DFT results

## B2 NiMn, P = 16 GPa
PBEsol results
electronic density of states at the Fermi level N(EF): 0.838 states/eV per atom
average band velocity magnitude at EF: 3.449 10⁵ m/s
spin polarization P close to the Fermi level: -62.94 %
largest local spin magnetic moment μ_spin: 3.321 μB

## Ti5C2N3 [C2/m], (001) biaxial strain, ε = +1.5%
PBE results
electronic density of states near the Fermi level (within about 0.2 eV): 0.362 states/eV per atom
strain energy Es: 8.187 meV/atom
⟨σ∥⟩ (tension positive): 8.567 GPa

## In4GaN5 [R-3m]
PBEsol results
cell volume per atom: 11.9 Å^3/atom

## Ga3Al3N5As [Cm], +2% biaxial strain in the (001) plane, other dimensions held
PBE results
electronic density of states near the Fermi level (within about 0.4 eV): 0.046 states/eV per atom
strain energy Es: 10.54 meV/atom
⟨σ∥⟩ (tension positive): 6.398 GPa

## cristobalite-type BPO4 [I-4]
PET-OMAD-S (machine-learned potential) results
cell volume per atom: 10.7 Å^3/atom
measured: volume = 10.38 Å³/atom (diffraction)

## IrNiSi2 [P4mm]
PBE results
cell volume per atom: 12.9 Å^3/atom

## HgBe3S4 [Pm], at 4.5 GPa
HSE06@PBE results
computed lowest direct bandgap: 2.918 eV

## GeSb2S4, isolated sheet, biaxial in-plane strain ε = -1%
RPBE results
remark: doubtful
ionization potential: 4.83 eV

## CuBiH4 [Cmmm], P = 1 GPa
PBE+D3(BJ) results
electronic density of states near the Fermi level (within about 0.2 eV): 0.227 states/eV per atom

## ZrTa2TiSi4 [Pmm2]
PET-OMAD-S (machine-learned potential) results
remark: doubtful: it relaxed to a cell whose proportions differ from the given one's by over 8%
wavenumber of the lowest-lying optical phonon at the Brillouin zone centre (negative if imaginary): 61.68 cm-1

## Sb2Se3, isolated sheet
PBE results
ionization potential: 5.48 eV

## NbMo2ReS8 [P-6m2], (0001) biaxial strain, ε = -2.25%
LDA results
electronic density of states near the Fermi level (within about 0.4 eV): 0.411 states/eV per atom
largest local spin magnetic moment μ_spin: 0.000 μB

## TiTaCoAl3 [Amm2]
PBEsol results
magnetic moment: 0.11 μB/atom

## ScCuSTe [Pmm2]
rSCAN results
E_form: -1.11 eV atom⁻¹

## Zn2FeBiO6 [Cmc21]
PBE+U results
unit-cell parameter a: 8.464 Å
lattice parameter b: 10.47 Å
unit-cell parameter c: 5.389 Å

## Re2SSe3 [P3m1]
rSCAN results
remark: doubtful: it includes the strain energy of another functional's geometry
E_form: -0.17 eV atom⁻¹

## YAgF4 [R-3m]
PBE results
D_calc: 4.951 g/cm^3
average nearest-neighbor distance: 2.294 Å
unit-cell parameter a: 3.969 Å
unit-cell parameter c: 20.11 Å
mean bond length between the Y site and its 8 nearest neighbours: 2.296 Å

## In4TeSeS2 [P3m1]
HSE06@PBE results
computed band gap: 0.82 eV

## Ti3ZrN4 [C2/m]
PET-MAD-S 1.6 (machine-learned potential) results
cell volume per atom: 10.2 Å^3/atom

## Ba3Zr2TiO9 [P4/mmm]
PBEsol results
E_form: -3.33 eV atom⁻¹

## KScCd2F8 [Cm], +0.75% [010] uniaxial strain
PBE results
longest Sc–X distance (X = first-shell neighbor): 2.093 Å

## SnSi5C6 [C2], P = 5 GPa
LDA results
harmonic mean of the directional hole effective masses: 0.546 m_e

## Ga2AlN3 [Cm], under biaxial strain of +1.5% in the (001) plane, other dimensions fixed
PBE results
strain energy Es: 6.411 meV/atom
⟨σ∥⟩ (tension positive): 6.000 GPa

## cubic Laves phase MgZn2, relaxed from the R32 structure
MACE-MPA-0 (machine-learned potential) results
cell volume per atom: 16.6 Å^3/atom
measured: MgZn2 (P63/mmc): volume = 16.23 Å³/atom (diffraction)